r2SCAN predicts that calcium ferrite-type CaAl2O4 (Pnma) (+3% biaxial strain in the (001) plane) has a lattice constant a of 9.182 Å, a b of 2.954 Å, a cell parameter along the c axis of 10.13 Å, a density ρ of 3.820 g/cm³, a ⟨dNN⟩ of 1.982 Å and a minimum first-shell coordination distance d_min of O of 1.866 Å. In the lab, CaAl2O4 (Pnma) shows a = 8.92, b = 2.871, c = 10.316 Å (powder, X-ray diffraction, on the paper's own axes). In the lab, unstrained CaAl2O4 (phase not stated) shows a density of 2.981 g/cm³ (298 K, monoclinic).
HSE06+D3 gives C₆Br₆ (P2₁/c, #14) ((100) biaxial strain, ε = +1.5%) a lattice constant a of 8.478 Å, a b of 4.228 Å, a cell parameter along the c axis of 17.54 Å, a density ρ of 3.264 g/cm³, a ⟨dNN⟩ of 1.634 Å and a minimum first-shell coordination distance d_min of C of 1.397 Å.
HSE06+D3 predicts that C₆H₆S₆ (P2₁/c, #14) has a lattice constant a of 8.100 Å, a b of 6.162 Å, a cell parameter along the c axis of 10.38 Å, a density ρ of 1.779 g/cm³, a ⟨dNN⟩ of 1.311 Å and a conventional unit cell angle β of 103.0 deg. As measured, C6H6S6 (P21/c) has a = 8.111, b = 6.146, c = 10.242 Å (293 K, X-ray diffraction, on the paper's own axes).
PBEsol predicts that Fe₃Al₂ (Fdd2, #43) has a lattice constant a of 8.556 Å, a b of 12.26 Å, a cell parameter along the c axis of 4.605 Å, a density ρ of 6.094 g/cm³, a ⟨dNN⟩ of 2.435 Å and a minimum first-shell coordination distance d_min of Al of 2.459 Å.
r²SCAN+D3(BJ) gives HfTiVSe₆ (P3m1, #156) a lattice constant a of 3.585 Å, a cell parameter along the c axis of 18.09 Å, a density ρ of 6.194 g/cm³ and a ⟨dNN⟩ of 2.572 Å.
r2SCAN gives Cs₂FeBrF₆ (I4/mmm, #139) (-1.2% strain applied along the [110] axis) a lattice constant a of 7.002 Å, a cell parameter along the c axis of 8.067 Å, a density ρ of 4.329 g/cm³, a ⟨dNN⟩ of 2.187 Å, a minimum first-shell coordination distance d_min of Cs of 3.235 Å and a largest Cs–ligand distance in the first coordination shell of 3.501 Å.
PBEsol gives In₂AlN₃ (Cm, #8) a lattice constant a of 12.39 Å, a b of 3.379 Å, a cell parameter along the c axis of 8.110 Å, a density ρ of 6.043 g/cm³, a ⟨dNN⟩ of 2.022 Å and a conventional unit cell angle β of 104.8 deg.
r2SCAN gives Ga₄N₃P (R3m, #160) (pressure: 8 GPa) a lattice constant a of 3.282 Å, a cell parameter along the c axis of 32.79 Å, a density ρ of 5.730 g/cm³, a ⟨dNN⟩ of 1.968 Å, a minimum first-shell coordination distance d_min of N of 1.921 Å and a largest N–ligand distance in the first coordination shell of 1.984 Å.